Calculated properties

DFT-PBEsol predicts that a neutral interstitial Cu atom in ordered Hg0.125Zn0.875S0.5Te0.5 (P3m1) (pure-element reservoirs, 48-atom supercell) has a defect formation energy of 1.0 eV.

DFT (LDA) gives the (11-20) surface of BeSrSbH (P3m1) (8.4 Å thick layer) a theoretical smallest direct gap of 1.385 eV.

DFT-r2SCAN gives InPdSr (Pnma) a density of states within about 0.4 eV of the Fermi level of 0.503 states/eV per atom.

PET-OMat-S (machine-learned potential) gives substitutional Sb on the Te site (next to 1 Ag and 2 In) in AlIn4AgTe8 (P-42m) (site fraction 1/16) a substitution energy of 1.0 eV.

DFT (LDA) predicts that a sheet of TaWSe4 (Pmma) (1 layer) has a work function of 5.7 eV.

r2SCAN+rVV10 gives the (010) surface of Sr2FeTaO6 (P21/c) (5.6 Å film) (remark: not the ground state) an electron affinity of 2.6 eV.

rVV10 predicts that a freestanding sheet of CrAgP2S6 (P2/c) (1-layer) (remark: not the ground state; doubtful) has a hole mass (harmonic mean over directions) of 1.853 m_e.

MS-B86bl predicts that Al6Ga2Fe (P-62m) (remark: doubtful: it includes the strain energy of another functional's geometry) has an energy of formation of -0.1 eV per atom.

DFT-r2SCAN predicts that substitutional Ta on the Mo site (site 3 of 3) in Mo5Nb6Ge (C2/m) (site fraction 1/10) has a density of states within about 0.4 eV of the Fermi level of 0.626 states/eV per atom.

DFT-PBEsol gives substitutional Sb on the Sn site (next to 1 Ge and 3 Si) in SnGe3Si3 (R3m) (x_Sb = 16.7%) a lattice constant a of 4.030 Å, a lattice constant c of 68.95 Å, a mean distance from the doped site to its 4 nearest neighbours of 2.585 Å and a change in volume per atom of 0.260 %.

DFT-PBEsol predicts that substitutional Cl on the Se site (8-fold site) in Pd3Se2 (Cmcm) (site fraction 1/12) has a density of states within about 0.4 eV of the Fermi level of 0.575 states/eV per atom.

DFT-r2SCAN predicts that ordered AlAs0.6Sb0.4 (R3m) has a lattice constant a of 4.155 Å and a lattice constant c of 51.01 Å.

DFT-PBEsol predicts that CoCu8 (I4/mmm) has a net moment of 0.1 μB per atom.

MACE-MPA-0 (machine-learned potential) gives BeSr3N2O (P4/mmm) a bulk modulus of 78 GPa.

DFT-PBEsol predicts that Cu3Co (R-3m) has a volume of 11 Å³ per atom.

MS-B86bl predicts that a neutral Ta vacancy (site 3 of 3) in Ta3V4Sn (P4/mmm) (32-atom cell, from the pure elements) (remark: doubtful: it includes the strain energy of another functional's geometry) has a defect formation energy of 2.9 eV.

vdW-DF-C09 gives V2Ni3O8 (Cmce) a largest spin moment on one atom of 1.488 μB. In the lab, it shows an ordered moment of 2.28 μB (single crystal, for Ni, 0.1 K, single-crystal neutron diffraction).

DFT-HSE06 gives the (100) surface of InPt2Mg (I4/mmm) (6.2 Å thick layer) a work function of 4.1 eV.

DFT (LDA) predicts that AlCrF6 (R-3) has a largest spin moment on one atom of 2.942 μB.

DFT-PBEsol gives a (110) film of VPt8 (about 12 Å thick, with Ni for the outermost Pt) a density of states within about 0.2 eV of the Fermi level of 1.131 states/eV per atom, a spin polarisation near the Fermi level of -2.32 % and a largest spin moment on one atom of 0.144 μB.

PET-MAD-S 1.6 (machine-learned potential) predicts that Nb4Ta2W (C2/m) has a transverse speed of sound in a polycrystal of 1.581 km/s and an elastic Debye temperature of 203.7 K.

PET-MAD-S 1.6 (machine-learned potential) gives the (001) surface of ordered CaSe0.8Te0.2 (I4/m) (9.0 Å thick layer) a surface energy of 0.4 J/m².

vdW-DF-cx gives a neutral Ru antisite on the Al site in SnAl3Ni4RuLa6 (P-6m2) (pure-element reservoirs, 30-atom supercell) (remark: doubtful: it includes the strain energy of another functional's geometry) a defect formation energy of 1.0 eV.

DFT-r2SCAN gives a neutral Si monovacancy in WTaSi (Pnma) (pure-element reservoirs, 24-atom supercell) a defect formation energy of 2.5 eV.